Relaxed structures from a DFT study of Ru on C's site in Si2CN4 (Aea2)

They can include metastable forms and reference structures, such as a clean host or a free molecule. Learned potentials proposed many of the starting structures, and made any amorphous part.

A periodic cell (C23N96RuSi48, charge -3, atomic moments summing to 0.9 μB), relaxed in r2SCAN:
168
Lattice="0 -13.9259 0 0 0 -14.5487 10.9346 -6.963 -7.2743" pbc="T T T"
N 10.248 -17.221 -21.099
N 10.136 -8.625 -20.725
Si 8.987 -9.594 -19.614
Si 7.638 -18.093 -19.404
Si 10.436 -16.873 -19.435
N 10.826 -15.253 -19.158
C 8.104 -6.981 -19.052
N 7.866 -5.794 -19.107
N 8.255 -8.168 -18.903
N 8.896 -17.16 -18.675
N 7.559 -10.647 -18.706
N 10.28 -10.297 -18.612
Si 7.692 -11.036 -17.069
Si 8.745 -16.726 -17.019
Si 10.428 -9.842 -16.996
Si 4.938 -9.724 -16.988
Si 5.982 -4.067 -16.983
N 8.403 -15.084 -16.798
C 8.212 -13.887 -16.822
N 8.017 -12.699 -16.783
C 5.434 -6.891 -16.751
N 10.814 -8.213 -16.717
N 5.248 -8.081 -16.703
N 5.606 -5.697 -16.736
N 10.248 -17.121 -16.256
N 6.182 -10.67 -16.255
N 7.5 -17.649 -16.236
N 8.915 -10.151 -16.218
N 3.426 -10.111 -16.249
N 4.769 -3.108 -16.223
Si 7.642 -18.028 -14.566
Si 10.389 -16.744 -14.588
N 0.243 -12.888 -14.569
Si 0.533 -11.265 -14.592
Si 6.011 -11.058 -14.586
Si 3.226 -9.808 -14.557
Si 8.75 -9.757 -14.568
Si 2.242 -4.171 -14.558
Si 4.896 -16.695 -14.532
N 5.68 -12.696 -14.36
C 2.808 -6.978 -14.381
N 2.787 -5.774 -14.433
N 5.281 -15.071 -14.26
N 10.756 -15.109 -14.333
C 5.462 -13.881 -14.33
C 10.922 -13.915 -14.3
N 2.846 -8.18 -14.282
N 8.4 -8.117 -14.311
C 8.2 -6.928 -14.348
N 7.999 -5.739 -14.322
N 6.137 -17.662 -13.809
N 8.877 -17.082 -13.816
N 2.036 -10.781 -13.829
N 7.518 -10.693 -13.806
N 4.777 -10.115 -13.835
N 10.251 -10.119 -13.781
N 0.716 -3.994 -13.813
N 3.409 -3.172 -13.793
Ru 0.569 -14.202 -13.405
C 2.172 -13.975 -12.274
Si 2.237 -11.295 -12.171
Si 4.887 -9.762 -12.156
Si 8.706 -16.718 -12.139
Si 7.66 -11.052 -12.131
Si 10.391 -9.749 -12.104
Si 0.567 -4.271 -12.106
Si 5.936 -4.08 -12.132
Si 3.128 -2.732 -12.115
C 10.919 -20.847 -11.886
N 8.324 -15.086 -11.899
C 8.168 -13.889 -11.919
N 2.763 -12.853 -11.892
N 8.016 -12.694 -11.886
N 5.216 -8.108 -11.9
N 10.744 -8.113 -11.858
C 0.05 -7.096 -11.882
C 5.389 -6.913 -11.915
N 5.563 -5.718 -11.873
N 2.451 -15.199 -11.839
N 0.215 -5.905 -11.809
N 7.479 -17.681 -11.393
N 10.224 -17.068 -11.391
N 0.703 -10.867 -11.392
N 6.15 -10.673 -11.405
N 3.395 -10.182 -11.415
N 2.099 -3.952 -11.369
N 4.734 -3.084 -11.401
N 8.888 -10.122 -11.346
Si 5.964 -11.088 -9.751
Si 3.225 -9.828 -9.753
Si 7.639 -18.064 -9.718
Si 4.895 -16.7 -9.724
Si 10.393 -16.736 -9.7
Si 0.523 -11.182 -9.726
Si 2.216 -4.201 -9.686
N 5.524 -12.704 -9.577
Si 8.717 -9.789 -9.647
N 10.692 -15.081 -9.474
C 5.38 -13.895 -9.509
C 10.89 -13.892 -9.482
N 2.808 -8.207 -9.479
C 8.136 -6.975 -9.46
N 7.958 -5.781 -9.485
C 0.005 -0.053 -9.456
N 5.26 -15.088 -9.365
N 8.273 -8.172 -9.406
C 2.705 -7.007 -9.425
N 0.108 -12.776 -9.347
N 2.599 -5.811 -9.293
N 6.129 -17.674 -8.973
N 8.878 -17.129 -8.965
N 2.032 -10.794 -8.962
N 7.484 -10.805 -8.979
N 4.754 -10.12 -8.986
N 10.251 -10.102 -8.909
N 0.704 -3.83 -8.922
N 3.412 -3.197 -8.942
Si 8.754 -16.826 -7.269
Si 7.552 -11.284 -7.309
Si 2.187 -11.098 -7.284
Si 4.908 -9.765 -7.311
Si 5.966 -4.114 -7.297
Si 3.25 -2.804 -7.284
N 7.522 -12.985 -7.239
Si 10.333 -9.968 -7.162
Si 0.534 -4.139 -7.249
C 7.999 -14.084 -7.117
N 5.259 -8.127 -7.051
C 5.401 -6.931 -7.082
N 5.524 -5.731 -7.058
N 8.449 -15.192 -6.954
N 2.842 -15.107 -7.038
C 2.708 -13.91 -7.03
N 2.569 -12.714 -6.949
N 0.153 -5.761 -6.925
N 6.097 -10.73 -6.554
N 3.388 -10.097 -6.556
N 7.483 -17.745 -6.539
N 0.668 -10.731 -6.542
N 8.863 -10.632 -6.517
N 2.048 -3.769 -6.502
N 4.771 -3.126 -6.53
Si 4.928 -16.656 -4.86
Si 0.519 -11.062 -4.862
Si 3.267 -9.735 -4.878
Si 6.057 -11.002 -4.85
Si 2.203 -4.091 -4.822
N 5.271 -15.023 -4.635
C 5.452 -13.825 -4.625
N 0.155 -12.691 -4.592
N 5.624 -12.637 -4.56
N 2.876 -8.102 -4.645
C 2.729 -6.907 -4.615
N 2.579 -5.713 -4.526
N 6.143 -17.615 -4.105
N 2.034 -10.679 -4.133
N 4.78 -10.059 -4.123
N 0.685 -3.734 -4.08
N 3.418 -3.109 -4.098
Si 2.2 -11.059 -2.456
Si 0.525 -4.099 -2.399
Si 3.248 -2.763 -2.413
N 2.624 -12.682 -2.292
N 2.865 -15.074 -2.162
C 2.728 -13.878 -2.233
N 0.142 -5.737 -2.172
N 0.702 -10.699 -1.709
N 2.053 -3.767 -1.684

A periodic cell (C11N48RuSi24, charge +1, atomic moments summing to 0.8 μB), relaxed in r2SCAN with forces of up to 0.19 eV/Å left:
84
Lattice="10.9346 0 0 5.4673 -6.963 -7.2743 5.4673 6.963 -7.2743" pbc="T T T"
C 16.471 -0.045 -14.338
Ru 10.095 0.197 -13.405
N 19.294 1.129 -12.078
N 13.46 1.223 -11.954
N 19.165 -1.284 -11.904
N 13.917 -1.143 -11.875
C 19.112 -0.086 -11.925
C 13.689 0.039 -11.941
Si 7.67 -4.174 -9.67
Si 13.145 -4.144 -9.737
Si 10.414 -2.814 -9.716
Si 15.858 -2.833 -9.742
Si 11.461 2.844 -9.749
Si 16.956 2.768 -9.699
Si 8.725 4.141 -9.71
Si 14.215 4.145 -9.725
N 11.093 1.206 -9.55
N 10.787 -1.186 -9.494
N 16.222 -1.207 -9.518
C 10.946 0.009 -9.542
C 16.404 -0.021 -9.461
N 16.6 1.164 -9.348
N 11.629 -3.799 -8.975
N 8.895 -3.166 -8.972
N 14.361 -3.19 -8.971
N 7.53 3.149 -8.966
N 12.974 3.188 -8.988
N 10.243 3.783 -8.973
N 15.725 3.753 -8.969
N 17.091 -3.743 -8.947
Si 11.496 -4.188 -7.303
Si 6.007 -3.874 -7.257
Si 8.811 -2.773 -7.295
Si 14.154 -2.774 -7.316
Si 7.689 2.834 -7.285
Si 13.094 2.768 -7.326
Si 15.829 4.043 -7.29
Si 10.42 4.123 -7.295
N 13.511 -1.24 -7.105
C 13.528 -0.035 -7.13
N 13.526 1.166 -7.1
N 11.136 -5.81 -7.026
N 8.54 -1.135 -7.024
C 8.29 0.044 -7.029
N 8.05 1.223 -6.972
N 10.893 5.719 -7.026
N 16.021 5.722 -6.9
N 5.446 -5.427 -6.741
N 13.029 -3.85 -6.556
N 15.713 -2.889 -6.553
N 8.891 3.827 -6.554
N 7.533 -3.654 -6.541
N 10.293 -3.221 -6.537
N 11.597 3.099 -6.543
N 6.171 3.206 -6.537
N 14.323 3.684 -6.533
Si 13.18 -4.176 -4.888
Si 7.67 -4.098 -4.882
Si 10.458 -2.895 -4.857
Si 11.437 2.727 -4.865
Si 6.014 2.858 -4.862
Si 14.164 4.005 -4.861
Si 8.751 4.181 -4.876
Si 4.919 -2.709 -4.833
C 10.987 -0.099 -4.605
N 11.05 1.106 -4.609
N 5.637 1.242 -4.621
N 10.932 -1.304 -4.538
C 5.432 0.062 -4.54
N 5.217 -1.117 -4.391
N 11.649 -3.949 -4.13
N 6.157 -3.708 -4.142
N 3.418 -3.194 -4.117
N 8.923 -3.192 -4.119
N 12.961 3.079 -4.093
N 7.512 3.242 -4.122
N 10.248 3.738 -4.129
N 4.761 3.8 -4.123
N 8.051 1.188 -2.265
N 2.857 -1.209 -2.157
N 8.414 -1.193 -2.158
C 8.233 -0.002 -2.24
C 2.703 -0.016 -2.138
N 2.546 1.179 -2.054

A periodic cell (C11N48RuSi24, charge +1, atomic moments summing to 0.8 μB), relaxed in r2SCAN with forces of up to 0.16 eV/Å left:
84
Lattice="10.9346 0 0 5.4673 -6.963 -7.2743 5.4673 6.963 -7.2743" pbc="T T T"
C 16.409 -0.001 -14.311
N 19.283 -1.215 -11.937
C 19.163 -0.016 -11.91
C 13.678 0.052 -11.869
N 13.786 -1.149 -11.847
N 19.047 1.183 -11.837
N 13.579 1.255 -11.824
Si 7.679 -4.104 -9.684
Si 13.108 -4.125 -9.708
Si 10.416 -2.785 -9.702
Si 15.832 -2.79 -9.703
Si 17.003 2.722 -9.713
Si 11.447 2.856 -9.699
Si 14.261 4.103 -9.668
Si 8.715 4.189 -9.686
C 10.966 0.031 -9.462
N 16.884 1.066 -9.452
N 10.788 -1.162 -9.448
N 15.937 -1.146 -9.373
C 16.41 -0.04 -9.445
N 11.154 1.221 -9.415
N 11.624 -3.771 -8.939
N 17.125 -3.629 -8.944
N 14.375 -3.307 -8.918
N 8.912 -3.152 -8.942
N 7.515 3.217 -8.927
N 12.942 3.298 -8.937
N 15.694 3.522 -8.931
N 10.23 3.812 -8.942
Si 11.461 -4.148 -7.26
Si 5.997 -3.956 -7.277
Si 8.759 -2.796 -7.265
Si 14.163 -2.827 -7.269
Si 7.73 2.792 -7.272
Si 13.092 2.797 -7.286
Si 15.881 3.843 -7.263
Si 10.4 4.157 -7.263
N 5.44 -5.593 -7.175
N 13.477 1.165 -7.167
N 5.411 5.513 -7.17
N 13.654 -1.237 -7.09
C 8.311 0.014 -7.055
C 13.573 -0.035 -7.149
N 8.288 1.219 -7.068
N 11.06 -5.766 -7.031
N 8.349 -1.189 -6.977
N 10.84 5.761 -6.99
N 12.993 -3.841 -6.517
N 7.515 -3.747 -6.516
N 10.263 -3.163 -6.505
N 15.702 -3.049 -6.502
N 6.184 2.965 -6.497
N 11.599 3.154 -6.512
N 14.362 3.669 -6.504
N 8.871 3.842 -6.519
Si 13.149 -4.171 -4.837
Si 7.671 -4.104 -4.836
Si 4.914 -2.78 -4.809
Si 10.427 -2.804 -4.83
Si 6.018 2.781 -4.797
Si 11.455 2.823 -4.828
Si 14.207 4.119 -4.849
Si 8.731 4.201 -4.849
N 10.874 -1.198 -4.559
C 10.964 0.006 -4.57
N 5.304 -1.182 -4.458
C 5.472 0.008 -4.46
N 11.047 1.21 -4.504
N 5.657 1.196 -4.371
N 6.141 -3.773 -4.105
N 11.616 -3.831 -4.101
N 3.397 -3.157 -4.089
N 8.876 -3.088 -4.084
N 7.533 3.202 -4.093
N 12.985 3.167 -4.093
N 4.8 3.8 -4.108
N 10.248 3.83 -4.102
N 7.92 1.114 -2.271
N 2.888 -1.146 -2.158
C 8.28 -0.019 -2.192
C 2.697 0.043 -2.149
N 2.497 1.232 -2.076
N 8.821 -1.12 -1.948
Ru 10.185 -0.033 -0.514

A periodic cell (C11N48RuSi24, charge +2), relaxed in HSE06 with forces of up to 0.32 eV/Å left:
84
Lattice="10.9346 0 0 5.4673 -6.963 -7.2743 5.4673 6.963 -7.2743" pbc="T T T"
C 16.375 0.012 -14.335
N 19.334 -1.227 -12.06
C 19.134 -0.048 -11.955
N 13.776 -1.151 -11.879
C 13.706 0.045 -11.848
N 18.941 1.131 -11.833
N 13.636 1.244 -11.765
Si 7.691 -4.136 -9.701
Si 13.09 -4.061 -9.69
Si 10.389 -2.76 -9.701
Si 15.859 -2.787 -9.702
Si 16.989 2.785 -9.687
Si 11.486 2.863 -9.681
Si 8.737 4.141 -9.693
Si 14.272 4.208 -9.641
N 10.678 -1.109 -9.516
C 10.945 0.06 -9.469
N 16.101 -1.148 -9.401
C 16.332 0.025 -9.399
N 11.212 1.228 -9.378
N 16.544 1.206 -9.335
N 17.123 -3.701 -8.959
N 11.622 -3.685 -8.917
N 14.388 -3.28 -8.918
N 8.901 -3.182 -8.935
N 7.548 3.147 -8.926
N 12.991 3.333 -8.916
N 10.257 3.822 -8.942
N 15.798 3.821 -8.895
N 16.523 -5.892 -7.494
Si 6.019 -4.109 -7.319
Si 11.431 -4.133 -7.259
Si 8.718 -2.846 -7.257
Si 7.759 2.738 -7.265
Si 13.072 2.742 -7.285
Si 10.404 4.169 -7.259
Si 14.184 -2.886 -7.248
N 13.39 1.092 -7.193
Si 15.859 3.794 -7.181
N 11.015 -5.758 -7.112
C 13.631 -0.08 -7.114
N 8.263 -1.251 -6.956
N 13.873 -1.251 -7.005
C 8.254 -0.052 -7.025
N 8.249 1.147 -7.037
N 10.81 5.781 -6.976
N 5.295 5.505 -6.675
N 7.509 -3.865 -6.509
N 12.959 -3.84 -6.506
N 15.69 -3.327 -6.497
N 10.227 -3.172 -6.483
N 6.211 2.972 -6.489
N 11.599 3.16 -6.514
N 14.356 3.564 -6.482
N 8.881 3.807 -6.517
Si 8.723 4.191 -4.851
Si 13.13 -4.196 -4.827
Si 7.703 -4.128 -4.799
Si 4.931 -2.87 -4.838
Si 10.429 -2.783 -4.824
Si 6.016 2.738 -4.777
Si 11.441 2.835 -4.831
Si 14.204 4.086 -4.845
N 5.289 -1.228 -4.676
N 10.886 -1.175 -4.571
C 5.482 -0.052 -4.583
C 10.959 0.025 -4.588
N 11.027 1.221 -4.51
N 5.683 1.125 -4.435
N 6.177 -3.782 -4.083
N 11.618 -3.799 -4.076
N 3.424 -3.227 -4.086
N 7.523 3.197 -4.082
N 12.966 3.175 -4.089
N 4.784 3.744 -4.089
N 10.239 3.837 -4.099
N 8.885 -3.054 -4.049
N 2.83 -1.198 -2.188
C 2.709 -0.003 -2.201
N 2.533 1.185 -2.151
N 7.826 1.156 -2.204
C 8.304 0.099 -2.089
N 8.944 -0.975 -1.895
Ru 10.61 -0.46 -0.73

A periodic cell (C11N48RuSi24, charge +1, net moment 1 μB), relaxed in HSE06 with forces of up to 0.19 eV/Å left:
84
Lattice="10.9346 0 0 5.4673 -6.963 -7.2743 5.4673 6.963 -7.2743" pbc="T T T"
C 16.374 0.013 -14.312
Ru 10.426 -0.073 -13.441
N 19.775 -1.033 -12.213
C 19.201 0.043 -11.984
C 13.684 0.028 -11.884
N 13.547 1.22 -11.886
N 13.816 -1.163 -11.828
N 18.811 1.149 -11.821
Si 13.153 -4.176 -9.702
Si 7.69 -4.087 -9.715
Si 10.442 -2.832 -9.712
Si 15.856 -2.823 -9.704
Si 11.418 2.822 -9.723
Si 16.943 2.789 -9.728
Si 14.173 4.127 -9.692
Si 8.703 4.182 -9.705
N 10.835 -1.199 -9.519
C 10.927 -0.003 -9.52
C 16.438 -0.028 -9.492
N 16.69 1.141 -9.518
N 11.003 1.195 -9.499
N 16.206 -1.2 -9.42
N 8.919 -3.145 -8.957
N 7.49 3.214 -8.953
N 12.931 3.169 -8.971
N 15.665 3.639 -8.965
N 10.217 3.808 -8.961
N 11.639 -3.805 -8.947
N 17.102 -3.764 -8.95
N 14.36 -3.208 -8.942
Si 11.451 -4.152 -7.272
Si 6.018 -3.994 -7.262
Si 8.764 -2.781 -7.283
Si 14.167 -2.817 -7.282
Si 7.72 2.8 -7.296
Si 13.071 2.769 -7.306
Si 15.865 3.856 -7.3
Si 10.385 4.169 -7.285
C 8.305 0.024 -7.083
C 13.546 -0.049 -7.08
N 13.432 1.14 -7.105
N 8.267 1.22 -7.107
N 11.009 -5.756 -6.996
N 8.357 -1.171 -7.014
N 13.644 -1.242 -7.006
N 5.399 5.488 -6.964
N 10.811 5.781 -7.013
N 5.577 -5.626 -6.837
N 12.996 -3.857 -6.534
N 7.535 -3.733 -6.525
N 10.271 -3.132 -6.526
N 15.707 -3.054 -6.538
N 6.174 2.974 -6.53
N 11.592 3.183 -6.533
N 14.349 3.65 -6.536
N 8.863 3.842 -6.53
Si 7.674 -4.12 -4.852
Si 13.086 -4.105 -4.852
Si 14.267 4.134 -4.898
Si 4.912 -2.804 -4.841
Si 10.383 -2.749 -4.85
Si 6.036 2.745 -4.827
Si 11.476 2.871 -4.848
Si 8.719 4.175 -4.847
N 10.733 -1.118 -4.586
C 10.988 0.055 -4.587
N 5.234 -1.204 -4.461
C 5.467 -0.031 -4.503
N 5.698 1.141 -4.475
N 11.258 1.224 -4.536
N 6.133 -3.796 -4.129
N 11.598 -3.736 -4.108
N 3.407 -3.226 -4.098
N 8.869 -3.127 -4.104
N 7.528 3.176 -4.098
N 12.962 3.386 -4.089
N 4.803 3.734 -4.114
N 10.232 3.794 -4.105
C 2.735 0.046 -2.288
N 2.626 1.241 -2.318
N 2.851 -1.148 -2.23
C 8.24 -0.027 -2.158
N 8.063 1.157 -2.196
N 8.426 -1.21 -2.057

A periodic cell (C11N48RuSi24), relaxed in HSE06 with forces of up to 0.36 eV/Å left:
84
Lattice="10.9346 0 0 5.4673 -6.963 -7.2743 5.4673 6.963 -7.2743" pbc="T T T"
C 16.368 0.013 -14.329
Ru 10.48 -0.076 -13.27
N 19.686 -1.1 -12.155
C 19.175 0.003 -11.984
C 13.701 0.059 -11.873
N 13.565 1.25 -11.856
N 13.855 -1.13 -11.821
N 18.755 1.102 -11.787
Si 13.154 -4.154 -9.701
Si 7.673 -4.107 -9.7
Si 10.427 -2.842 -9.721
Si 15.863 -2.814 -9.691
Si 11.426 2.831 -9.724
Si 16.92 2.811 -9.706
Si 14.173 4.142 -9.686
Si 8.698 4.155 -9.711
C 10.923 -0.005 -9.554
N 10.81 -1.2 -9.543
C 16.416 -0.006 -9.47
N 11.023 1.191 -9.537
N 16.622 1.171 -9.458
N 16.222 -1.187 -9.432
N 8.913 -3.162 -8.955
N 12.935 3.17 -8.964
N 15.67 3.704 -8.954
N 10.211 3.793 -8.952
N 11.639 -3.791 -8.945
N 17.097 -3.76 -8.943
N 14.356 -3.185 -8.94
N 7.484 3.206 -8.945
Si 11.455 -4.15 -7.273
Si 8.762 -2.779 -7.283
Si 14.166 -2.825 -7.27
Si 7.698 2.811 -7.281
Si 13.075 2.772 -7.298
Si 15.877 3.963 -7.272
Si 10.377 4.165 -7.279
Si 5.997 -4.05 -7.247
C 13.51 -0.059 -7.072
C 8.332 0.043 -7.093
N 13.368 1.128 -7.09
N 8.284 1.24 -7.092
N 10.999 -5.756 -7.022
N 8.402 -1.151 -7.05
N 13.626 -1.25 -7.003
N 10.804 5.782 -7.028
N 5.524 5.494 -6.896
N 5.617 -5.595 -6.716
N 12.993 -3.872 -6.524
N 7.529 -3.7 -6.527
N 10.272 -3.136 -6.524
N 15.707 -3.035 -6.541
N 6.149 2.949 -6.537
N 11.588 3.188 -6.527
N 14.344 3.641 -6.532
N 8.854 3.855 -6.525
Si 7.668 -4.1 -4.862
Si 14.247 4.101 -4.894
Si 13.083 -4.166 -4.841
Si 4.897 -2.807 -4.846
Si 10.389 -2.767 -4.844
Si 6.038 2.739 -4.837
Si 11.453 2.866 -4.843
Si 8.716 4.202 -4.844
N 10.771 -1.139 -4.585
C 10.967 0.043 -4.592
N 5.139 -1.183 -4.472
C 5.461 -0.031 -4.496
N 11.171 1.225 -4.548
N 5.782 1.121 -4.449
N 11.594 -3.758 -4.1
N 6.148 -3.741 -4.113
N 3.406 -3.269 -4.097
N 8.872 -3.117 -4.099
N 7.52 3.21 -4.095
N 12.952 3.321 -4.087
N 4.786 3.692 -4.109
N 10.227 3.81 -4.097
N 2.86 -1.168 -2.259
C 2.719 0.023 -2.275
N 2.593 1.217 -2.269
C 8.222 -0.006 -2.168
N 8.077 1.184 -2.193
N 8.362 -1.196 -2.095

A periodic cell (C11N48RuSi24, charge -1, net moment 1 μB), relaxed in HSE06 with forces of up to 0.22 eV/Å left:
84
Lattice="10.9346 0 0 5.4673 -6.963 -7.2743 5.4673 6.963 -7.2743" pbc="T T T"
C 16.372 0.011 -14.354
Ru 10.348 -0.028 -13.279
C 19.547 0.147 -12.299
N 19.796 -1.119 -12.102
C 13.704 0.065 -11.888
N 18.715 1.007 -11.861
N 13.55 1.255 -11.874
N 13.878 -1.121 -11.838
Si 7.679 -4.119 -9.705
Si 13.164 -4.143 -9.704
Si 10.427 -2.853 -9.731
Si 15.88 -2.821 -9.696
Si 11.43 2.826 -9.733
Si 16.922 2.791 -9.714
Si 8.693 4.128 -9.73
Si 14.183 4.14 -9.688
C 10.933 -0.016 -9.565
N 11.059 1.179 -9.556
N 10.814 -1.21 -9.528
N 16.267 -1.201 -9.454
C 16.427 -0.015 -9.462
N 16.576 1.17 -9.395
N 11.65 -3.786 -8.95
N 12.936 3.176 -8.964
N 15.675 3.703 -8.958
N 10.206 3.772 -8.958
N 17.102 -3.776 -8.933
N 8.92 -3.181 -8.946
N 14.371 -3.18 -8.943
N 7.482 3.193 -8.947
Si 11.476 -4.153 -7.278
Si 8.781 -2.78 -7.282
Si 14.159 -2.82 -7.271
Si 7.691 2.823 -7.283
Si 13.077 2.78 -7.293
Si 15.847 3.979 -7.267
Si 10.378 4.161 -7.289
Si 5.99 -4.013 -7.227
N 10.986 -5.758 -7.065
N 8.443 -1.143 -7.053
C 13.486 -0.057 -7.096
C 8.336 0.048 -7.089
N 13.363 1.132 -7.095
N 8.254 1.243 -7.075
N 10.807 5.778 -7.06
N 13.577 -1.25 -7.05
N 5.385 5.552 -6.942
N 5.533 -5.517 -6.63
N 13.002 -3.868 -6.536
N 7.532 -3.677 -6.523
N 10.286 -3.149 -6.524
N 15.714 -2.957 -6.549
N 6.154 3 -6.534
N 11.581 3.182 -6.531
N 14.336 3.623 -6.518
N 8.858 3.856 -6.527
Si 13.118 -4.299 -4.858
Si 7.672 -4.084 -4.862
Si 14.257 4.169 -4.882
Si 4.878 -2.798 -4.841
Si 10.425 -2.798 -4.84
Si 6.043 2.744 -4.84
Si 11.473 2.859 -4.844
Si 8.728 4.203 -4.846
N 10.801 -1.161 -4.584
C 10.981 0.026 -4.598
N 11.168 1.212 -4.564
C 5.472 -0.037 -4.506
N 5.865 1.094 -4.517
N 5.085 -1.168 -4.43
N 11.617 -3.799 -4.107
N 6.161 -3.705 -4.112
N 3.403 -3.295 -4.105
N 8.892 -3.124 -4.1
N 7.527 3.221 -4.097
N 12.963 3.306 -4.086
N 4.778 3.631 -4.092
N 10.234 3.794 -4.1
N 2.854 -1.189 -2.259
C 2.715 0.003 -2.272
N 2.59 1.198 -2.263
C 8.229 -0.002 -2.184
N 8.085 1.188 -2.211
N 8.364 -1.192 -2.12

A periodic cell (C11N48RuSi24, charge -2), relaxed in HSE06 with forces of up to 0.19 eV/Å left:
84
Lattice="10.9346 0 0 5.4673 -6.963 -7.2743 5.4673 6.963 -7.2743" pbc="T T T"
C 16.416 -0.029 -14.345
Ru 11.705 -0.046 -13.464
C 13.269 -0.054 -12.238
N 19.318 -1.245 -11.87
C 19.13 -0.062 -11.883
N 13.502 1.207 -11.942
N 13.975 -1.057 -11.782
N 18.913 1.117 -11.832
Si 7.659 -4.17 -9.677
Si 13.168 -4.137 -9.702
Si 10.417 -2.86 -9.713
Si 15.873 -2.821 -9.693
Si 11.458 2.811 -9.719
Si 16.916 2.785 -9.682
Si 8.701 4.103 -9.672
Si 14.201 4.134 -9.669
N 10.753 -1.211 -9.525
C 10.949 -0.026 -9.547
N 11.125 1.16 -9.492
N 16.286 -1.214 -9.377
C 16.404 -0.026 -9.449
N 16.556 1.161 -9.438
N 11.651 -3.787 -8.932
N 17.1 -3.767 -8.932
N 8.914 -3.228 -8.94
N 14.369 -3.184 -8.922
N 7.486 3.145 -8.918
N 12.948 3.195 -8.928
N 10.213 3.723 -8.929
N 15.699 3.722 -8.91
Si 11.483 -4.175 -7.263
Si 8.769 -2.819 -7.271
Si 14.171 -2.808 -7.258
Si 13.096 2.801 -7.265
Si 10.365 4.125 -7.261
Si 5.984 -4.03 -7.218
Si 7.701 2.774 -7.242
Si 15.917 3.955 -7.205
N 8.528 -1.161 -7.09
N 13.587 -1.227 -7.062
C 8.416 0.027 -7.102
C 13.531 -0.03 -7.075
N 8.349 1.222 -7.072
N 10.823 5.744 -7.083
N 11.104 -5.803 -7.038
N 13.451 1.164 -7.034
N 5.501 -5.551 -6.811
N 5.679 5.359 -6.656
N 13 -3.841 -6.504
N 7.498 -3.614 -6.495
N 10.27 -3.215 -6.507
N 15.704 -2.969 -6.514
N 6.132 2.809 -6.526
N 11.589 3.163 -6.502
N 14.349 3.692 -6.504
N 8.851 3.827 -6.505
Si 7.665 -4.182 -4.858
Si 13.127 -4.207 -4.828
Si 4.896 -2.791 -4.814
Si 10.393 -2.847 -4.827
Si 6.05 2.732 -4.809
Si 11.431 2.816 -4.821
Si 14.211 4.081 -4.841
Si 8.701 4.305 -4.824
N 10.814 -1.213 -4.603
C 10.94 -0.02 -4.609
N 11.074 1.171 -4.575
N 5.085 -1.151 -4.434
C 5.46 -0.016 -4.418
N 5.829 1.12 -4.326
N 11.617 -3.81 -4.081
N 6.155 -3.698 -4.084
N 3.399 -3.245 -4.07
N 8.882 -3.158 -4.073
N 7.524 3.227 -4.084
N 12.96 3.158 -4.082
N 4.77 3.658 -4.089
N 10.225 3.785 -4.087
C 2.711 -0.039 -2.192
C 8.255 0.005 -2.165
N 2.574 1.151 -2.232
N 8.091 1.191 -2.193
N 2.871 -1.228 -2.142
N 8.41 -1.185 -2.101

A periodic cell (C11N48RuSi24, charge -3, net moment 1 μB), relaxed in HSE06 with forces of up to 0.11 eV/Å left:
84
Lattice="10.9346 0 0 5.4673 -6.963 -7.2743 5.4673 6.963 -7.2743" pbc="T T T"
C 16.403 -0.034 -14.421
Ru 10.539 0.076 -12.582
C 19.573 0.098 -12.018
N 19.531 -1.189 -11.885
N 13.986 -1.128 -11.793
C 13.845 0.068 -11.848
N 18.698 1.018 -11.827
N 13.773 1.263 -11.834
C 10.859 -0.084 -10.456
N 11.02 1.15 -10.124
Si 10.43 -2.765 -9.798
Si 11.41 2.737 -9.823
Si 7.686 -4.149 -9.654
Si 13.127 -4.137 -9.712
N 10.841 -1.154 -9.746
Si 16.849 2.83 -9.654
Si 8.699 4.085 -9.711
Si 14.12 4.104 -9.723
Si 15.899 -2.869 -9.641
N 16.307 -1.224 -9.405
C 16.395 -0.02 -9.414
N 16.473 1.179 -9.35
N 11.629 -3.747 -8.956
N 8.921 -3.144 -8.969
N 12.912 3.098 -8.962
N 17.075 -3.897 -8.873
N 14.359 -3.207 -8.939
N 7.448 3.198 -8.937
N 10.187 3.647 -8.938
N 15.652 3.848 -8.912
Si 11.46 -4.162 -7.295
Si 14.146 -2.859 -7.263
Si 8.829 -2.708 -7.312
Si 13.086 2.769 -7.285
Si 7.636 2.884 -7.261
Si 10.392 4.101 -7.295
Si 15.819 4.266 -7.189
N 11.012 -5.801 -7.148
Si 6.04 -4.128 -7.112
N 13.605 -1.265 -7.062
N 8.688 -1.03 -7.144
C 13.508 -0.071 -7.07
C 8.384 0.123 -7.099
N 10.849 5.73 -7.13
N 13.4 1.121 -7.02
N 8.105 1.284 -6.998
N 5.27 5.801 -6.668
N 7.552 -3.494 -6.554
N 12.976 -3.891 -6.519
N 10.283 -3.187 -6.514
N 15.681 -3.066 -6.545
N 11.574 3.128 -6.502
N 6.114 3.15 -6.545
N 14.292 3.701 -6.524
N 8.867 3.859 -6.513
N 6.071 -5.408 -6.011
Si 7.505 -4.22 -4.984
Si 6.019 2.783 -4.878
Si 14.199 4.146 -4.856
Si 13.09 -4.308 -4.82
Si 10.351 -2.875 -4.816
Si 4.853 -2.764 -4.849
Si 11.459 2.795 -4.814
Si 8.748 4.199 -4.824
N 10.748 -1.219 -4.581
N 4.904 -1.072 -4.613
C 5.414 0.013 -4.644
C 10.929 -0.036 -4.591
N 5.919 1.101 -4.633
N 11.113 1.153 -4.554
N 11.583 -3.817 -4.064
N 6.201 -3.464 -4.066
N 3.375 -3.27 -4.1
N 8.834 -3.206 -4.112
N 7.506 3.245 -4.103
N 12.947 3.2 -4.054
N 4.723 3.558 -4.109
N 10.238 3.748 -4.056
N 2.93 -1.215 -2.186
N 8.214 -1.215 -2.185
C 2.777 -0.024 -2.201
C 8.129 -0.02 -2.224
N 2.647 1.171 -2.186
N 8.033 1.182 -2.227
